First-principles data

DFT-r2SCAN gives Cs6Ge6MgSi2 (Fmm2) (temperature: 300, carriers: electrons, doping: 19) an n-type power factor anisotropy at 300 K (AMSET, best-axis peak over worst-axis value at the same doping) of 1.6, a maximum n-type thermoelectric figure of merit at 300 K for an assumed κ_L of 0.17, a deformation potential constant E_1 for electrons of 1.6 eV, a high-frequency dielectric constant used as input to AMSET of 5.9, a static relative permittivity supplied to AMSET of 10.2 and an effective polar optical phonon energy ħω_po of 11 meV.
r²SCAN+rVV10 gives 1T-Se2Ti (P-3m1) a volume of 22.1 Å³/atom. Experiment gives it a volume of 21.80 Å³/atom (diffraction).